Within PBEsol, rhombohedral Ba2STe (R-3m) is found to have a volume of 36.6 Å³/atom.

A sheet of Zr4SSe7 (-1.5% biaxial strain in its plane) was studied in r2SCAN, where its computed band gap equals 0.73 eV.

Within PBE, monoclinic Sc2In3YN6 (Cm) is found to have a density of 6.543 g/cm³, a mean distance to the nearest neighbour of 2.302 Å, a lattice constant a of 17.03 Å, a lattice constant b of 3.330 Å, a lattice constant c of 5.764 Å and a β of the conventional cell of 109.4 °.

Within PBE, rhombohedral BiTiO3 (R3m) (constrained to the BiAlO3 lattice) is found to have a mean distance to the nearest neighbour of 2.087 Å and a mean distance from the Ti site to its 6 nearest neighbours of 1.932 Å.

cubic K2TaVO6 (Fm-3m) was studied in PBEsol (remark: doubtful), where its electron effective mass equals 0.40 m_e.

Within PBE, tetragonal Sr2ZnN2 (I4/mmm) (-1% equibiaxial strain in (001)) is found to have a volume of 19.1 Å³/atom. In experiments on unstrained Sr2ZnN2 (I4/mmm), the volume is 19.24 Å³/atom (diffraction).

trigonal GdBGeO5 (P31) was studied in PBE+U, where its volume equals 11.7 Å³/atom.

rhombohedral LuAlO3 (lutetium orthoaluminate) (R3c) (constrained to the InAlO3 lattice) was studied in PBE, where its electron effective mass equals 0.37 m_e.

rock-salt tin(II) selenide (Fm-3m) (+1.6% equibiaxial strain in (001)) was studied in PBEsol (remark: without LO-TO splitting), where its highest zone-center phonon equals 34 cm-1.

Within PBEsol, cubic Na3Au (Fm-3m) (remark: doubtful; without LO-TO splitting) is found to have a highest zone-center phonon of 171 cm-1.

Within PBEsol, cubic Sr2TiSnO6 (Fm-3m) (+3% [110] uniaxial strain) is found to have a computed band gap of 3.03 eV.

HfCoSi (F-43m) was studied in SevenNet-l3i5 (machine-learned potential), where its bulk modulus equals 132 GPa.

Within MACE-MPA-0 (machine-learned potential), cubic perovskite potassium tantalum oxide (remark: without LO-TO splitting) is found to have a highest zone-center phonon of 487 cm-1. In experiments on it, the highest zone-centre phonon is 543 cm⁻¹ (powder, 300 K, infrared reflectivity).

rhombohedral NiRu (R-3m) (+3.6% equibiaxial strain in (0001)) was studied in r2SCAN, where its density of states within about 0.2 eV of the Fermi level equals 1.482 states/eV per atom, its mean Fermi velocity equals 3.058 10⁵ m/s, its energy relative to the unstrained cell equals 50.81 meV/atom and its mean in-plane stress, positive in tension equals 17.31 GPa.

Within PET-OMat-S (machine-learned potential), zinc-blende cadmium(II) oxide (+1.5% equibiaxial strain in (001)) (remark: without LO-TO splitting) is found to have a highest zone-center phonon of 318 cm-1. Measurements on unstrained CdO (rocksalt, Fm-3m) find a highest zone-centre phonon of 262 cm⁻¹ (infrared measurements).

Within PBE, hexagonal TaNbC2 (P-6m2) (+2% [11-20] uniaxial strain) is found to have a density of states within about 0.2 eV of the Fermi level of 0.443 states/eV per atom, a mean Fermi velocity of 5.957 10⁵ m/s and a uniaxial stress, positive in tension of 1.229 GPa.